crystal & space group & method & volume [Å³/atom] & lab value \\
\hline
NaMgAs & P4/nmm & DFT (r2SCAN) & 22.9 & volume = 23.18 Å³/atom (diffraction) \\